Calculated properties

formula  space group  case  expt.  functional  remark  result
BGa$_{2}$InP$_{4}$  P3m1  -  -  GGA-PBE  -  V/N 19.8 Å^3/atom
AlCu$_{4}$Ni$_{2}$Pt  R-3m  -  -  PET-OMat-S (machine-learned potential)  -  formation energy -0.14 eV atom⁻¹
Ni$_{3}$PdSn$_{4}$  Pm  (100) in-plane biaxial strain of +3%  -  GGA-PBEsol  doubtful  E(ε) − E(0) 5.340 meV per atom
HfZr  R-3m  -  -  SevenNet-l3i5 (machine-learned potential)  -  arithmetic mean of the Voigt and Reuss shear moduli 23.29 GPa; aggregate Young's modulus Y (VRH) 64.92 GPa; elastic stiffness c11 133.7 GPa; elastic stiffness c12 86.86 GPa; elastic stiffness c13 85.89 GPa; elastic stiffness c33 131.8 GPa
C$_{3}$Ge$_{2}$Si$_{5}$  R3m  (0001) in-plane biaxial strain of +3%  -  GGA-PBE  -  density of states within about 0.2 eV of the Fermi energy 0.193 states/eV per atom; average in-plane stress (tensile positive) 3.651 GPa
CdPbTe$_{2}$  R3m  -  -  rSCAN  -  calculated band gap 0.95 eV
Te$_{8}$WZr  P422  -  -  PET-OMat-S (machine-learned potential)  -  V/N 30.4 Å^3/atom
Zn4S2SeTe  P3m1  -  -  PET-OMat-S (machine-learned potential)  -  lowest zone-center optical phonon frequency (negative if imaginary) 36.12 1/cm
TaNb2W3C5  Cm  -2% biaxial strain in the (010) plane  -  r²SCAN  -  calculated band gap 0.00 eV
As$_{2}$Mg$_{3}$NiO$_{9}$  C2/m  -  -  PBE+U  -  formation energy -2.25 eV atom⁻¹
FeGa$_{2}$Ru$_{3}$V$_{2}$  Pn-3m  -  -  GGA-PBE  -  net magnetic moment μ 0.00 μ_B/atom
Al$_{5}$Cu$_{3}$Zn$_{2}$  Cm  -  -  PET-OMAD-S (machine-learned potential)  without LO-TO splitting  top zone-centre optical mode 369 1/cm
tetragonal BiLaOS$_{2}$  -  +1.5% strain along [110], no Poisson relaxation  -  r2SCAN+rVV10  -  m$_{e}$* 0.23 mₑ
HfN$_{2}$W  P-6m2  -  -  rSCAN  -  density of states within about 0.2 eV of the Fermi energy 0.224 states/eV per atom; average v$_{F}$ 2.727 10⁵ m/s
trigonal F$_{6}$GeRb$_{2}$  -  -  volume = 15.61 Å³/atom (diffraction)  RPBE  -  V/N 18.5 Å^3/atom
Mg2Mn3AlSe8  R-3m  -1% biaxial strain in the (11-20) plane  -  GGA-PBEsol  -  density of states within about 0.4 eV of the Fermi energy 0.410 states/eV per atom; spin polarization near E$_{F}$ 44.48 %; largest local magnetic moment (spin contribution) 3.691 Bohr magnetons; E(ε) − E(0) 1.405 meV per atom; average in-plane stress (tensile positive) -0.979 GPa